DFT results

Task: estimate the DD-r2SCANH with spin-orbit coupling result for Cu4TiS4 (I-42m).
Answer: offset of the lowest direct gap above the band gap computed with DD-r²SCANH 0.01 eV

Task: estimate the r²SCAN result for Ba2ZrReO6 (P-6m2).
Answer: cell volume per atom 14.8 Å³/atom

Q: What does r2SCAN+rVV10 give for CsNa2Bi (Pmmn)?
A: The magnetization M is 0.00 μ_B/atom.

Task: estimate the r²SCAN result for V3Al (Pm-3n).
Answer: crystal density 5.26 g/cc, energy relative to competing phases 96 meV atom⁻¹, cohesive energy of the solid 4.58 eV atom⁻¹ and DOS at the Fermi level 0.90 per eV per atom

Q: What does r²SCAN give for Ba2Cd(CN)6 (P-3m1)?
A: The magnetization M is 0.00 μ_B/atom.

Task: estimate the HSE06 result for Li2MnO2 (Immm).
Answer: calculated band gap 2.43 eV

Q: What does r²SCAN give for uranium monoxide (P63/mmc)?
A: The formation energy is -2.48 eV atom⁻¹.

Task: estimate the GGA-PBEsol result for TmOF (R-3m).
Answer: formation energy -4.00 eV atom⁻¹

Task: estimate the r²SCAN result for Li3Rh3Bi4 (Fm-3m).
Answer: crystal density 6.09 g/cc, energy relative to competing phases 369 meV atom⁻¹ and cohesive energy of the solid 3.04 eV atom⁻¹

Q: What does r²SCAN give for La6Pb2CN (Fm-3m)?
A: The cell volume per atom is 27.9 Å³/atom.

Q: What does HSE06 give for alpha-Y2Si2O7 (P-1)?
A: The calculated band gap is 6.54 eV.

Task: estimate the GGA-PBE result for potassium borohydride (P4/nmm).
Answer: cell volume per atom 12.1 Å³/atom
As measured, KBH4 (P42/nmc) has a volume of 12.01 Å³/atom (diffraction).

Task: estimate the r²SCAN result for potassium dithioferrate (C2).
Answer: formation energy -0.92 eV atom⁻¹

Task: estimate the r²SCAN result for Au4Ti5N4 (R-3m).
Answer: cell volume per atom 12.6 Å³/atom

Task: estimate the r2SCAN+rVV10 result for Th(PO4)I (Cmcm).
Answer: magnetization M 0.00 μ_B/atom

Task: estimate the HSE06 result for CoSeO3·H2O (P21).
Answer: bandgap calculated with the HSE06 hybrid functional 4.73 eV

Q: What does optB86b-vdW give for TiNb2S6 (Cm)?
A: The cell volume per atom is 19.3 Å³/atom.

Q: What does r²SCAN give for copper metasilicate (Pmma)?
A: The crystal density is 3.98 g/cc, the energy relative to competing phases is 56 meV atom⁻¹ and the cohesive energy of the solid is 5.48 eV atom⁻¹.

Q: What does PBEsol+DMFT at 600 K with U = 7.3 eV, paramagnetic give for alpha-Sr2VO4 (I4/mmm) (u: 7.3, double counting: following, kelvin: 600)?
A: The DMFT gap in the paramagnetic phase is 0.0 eV, the DMFT mass renormalization is 2.4, the electronic specific heat coefficient γ per formula unit from dynamical mean-field theory is 36.8 mJ/(mol K²), the largest dynamically screened local magnetic moment along a single axis in the paramagnetic phase (DMFT) is 0.7 μ_B and the max. local √⟨m_z²⟩ (DMFT) is 1.57 μ_B.
As measured, Sr2VO4 (I4/mmm) has a band gap of 0.2 eV (film, optical conductivity).

Task: estimate the r2SCAN+U result for KBiV2O6 (I4mm).
Answer: crystal density 5.50 g/cc and energy relative to competing phases 37 meV atom⁻¹

Task: estimate the r²SCAN result for TiFe4P2 (P42/mnm).
Answer: highest magnetic moment on any atom 2.39 μ_B, saturation magnetisation μ_0M_s 1.24 T, absolute value of the spin polarization at E_F 28 % and lowest energy among non-FM spin configurations, referenced to FM 62 meV per magnetic atom

Task: estimate the GGA-PBE result for YbCuGa3 (C2/m).
Answer: cell volume per atom 18.5 Å³/atom
In experiments on it, the volume is 18.91 Å³/atom (296 K, diffraction).

Q: What does GGA-PBE give for Rb2O3 (I-43d)?
A: The magnetization M is 0.20 μ_B/atom.

Task: estimate the r2SCAN+U result for lithium perrhenate (P63mc).
Answer: formation energy -2.08 eV atom⁻¹
Experimentally, LiReO4 (phase not stated) has a formation enthalpy of -1060.4 kJ/mol (298.15 K).